DFT results

We ran GGA-PBE on bismuth scandium oxide (BiScO$_3$) [P3m1] (fixed LuScO$_3$ cell) and found that its bulk modulus is 224 GPa.

We ran PET-MAD-S 1.6 (machine-learned potential) on indium gallium nitride (In$_2$GaN$_3$) [P3m1] and found that its bulk modulus is 150 GPa.

When vanadium nickel antimonide (VNiSb) [F$\bar{4}$3m] is calculated with SevenNet-l3i5 (machine-learned potential), the bulk modulus is 124 GPa.

When GaLuO3 [Cm] is calculated with MACE-MPA-0+D3(BJ) (machine-learned potential) (remark: doubtful: the cells may differ in a second way, such as a distortion that only some of them made, so their differences needn't come from the stated change), the bulk modulus is 175 GPa.

When Hf3Si3N8 [R3] is calculated with GGA-PBEsol, the bulk modulus is 161 GPa.

We ran PET-OMAD-S (machine-learned potential) on zirconium tungsten silicide (ZrWSi$_2$) [Pmmm] and found that its bulk modulus is 168 GPa.

We ran GFN1-xTB (tight binding) on gallium aluminum nitride (Ga$_5$AlN$_6$) [Cm] and found that its bulk modulus is 98 GPa.

We ran GGA-PBE on scandium lanthanum oxide (Sc$_3$LaO$_6$) [R3] and found that its bulk modulus is 146 GPa.

As measured, MgS (Fm-3m) has a bulk modulus of 78.9 GPa (powder, high-pressure equation of state). We ran GGA-PBEsol on B4 MgS and found that its bulk modulus is 55 GPa.

We ran SevenNet-0 (machine-learned potential) on tungsten vanadium nitride (WVN$_2$) [P$\bar{3}$m1] and found that its bulk modulus is 374 GPa.

When HgPbSe2 [P4/mmm] is calculated with PET-MAD-S 1.6 (machine-learned potential), the bulk modulus is 52 GPa.

When mercury zinc fluoride (HgZnF$_4$) [Cmmm] is calculated with SevenNet-0 (machine-learned potential), the bulk modulus is 85 GPa.

Experimentally, GaAs (F-43m) has a bulk modulus of 76.9 GPa (extrapolated to 0 K). When wurtzite GaAs [P63mc] is calculated with GGA-PBE, the bulk modulus is 61 GPa.

When hafnium tantalum carbide (Hf$_6$TaC$_7$) [R$\bar{3}$m] is calculated with SevenNet-0 (machine-learned potential), the bulk modulus is 261 GPa.

We ran GGA-PBEsol on Sr$_2$BN$_2$I [R$\bar{3}$m] and found that its bulk modulus is 46 GPa.

When Ga2PAs [Pmn21] (on the lattice of In2PAs) is calculated with PET-OMat-S+D3(BJ) (machine-learned potential), the bulk modulus is 19 GPa.